Calculated properties

formula & symmetry & case & functional & remark & result & experiment \\
\hline
CsSi2BO6 & I41/acd & (001) surface & r2SCAN & - & surface energy 0.7 J/m2 & - \\
(100) K$_{3}$LuF$_{6}$ surface & Ia-3, No. 206 & - & r2SCAN+rVV10 & - & surface energy 0.5 J/m2 & - \\
HfTiN2 & R-3m & (10-14) surface, sites: 1 & RPA, on RPBE's structures & - & adsorption energy of H in the RPA -0.28 eV & - \\
W$_{3}$Sb & P4/nmm, No. 129 & - & r2SCAN & - & volume 19 Å³/atom & - \\
Ba3MgNb32O56 & P1 & - & r2SCAN & - & energy of formation -2.7 eV/atom & - \\
MgAl2Ta2WN6 & Cmcm & - & r2SCAN & - & electronic permittivity by r2SCAN 10.27 & - \\
ScOs5Al7 & I4mm & - & r2SCAN, from the Fermi surface & - & mean plasma frequency 3.12 eV & - \\
Li$_{2}$Cu$_{2}$Mg$_{2}$PH$_{4}$Cl$_{9}$ & P1, No. 1 & - & r2SCAN+U, scaled to measurement & relaxed in a mixed state, so perhaps too high & energy of Mn²⁺'s emission from r2SCAN+U 2.50 eV & - \\
(10-14) Sc$_{3}$HfN surface & P-3m1, No. 164 & - & r2SCAN & - & work function 3.5 eV & - \\
Mn$_{2}$(TeO$_{3}$)$_{3}$ & P2$_{1}$2$_{1}$2$_{1}$, No. 19 & - & r2SCAN & - & bulk modulus 69 GPa & - \\
aluminum tetraoxycarbide (Al$_{4}$CO$_{4}$) & P2$_{1}$, No. 4 & - & r2SCANh & - & energy of formation -2.5 eV/atom & Al4CO4 (Cmc21): formation enthalpy = -2303 kJ/mol (powder, 298.15 K, vapour pressure measurements) \\
BiBO (BiB$_{3}$O$_{6}$) & C2, No. 5 & - & r2SCAN+rVV10 & - & net moment 0.0 μB/atom & - \\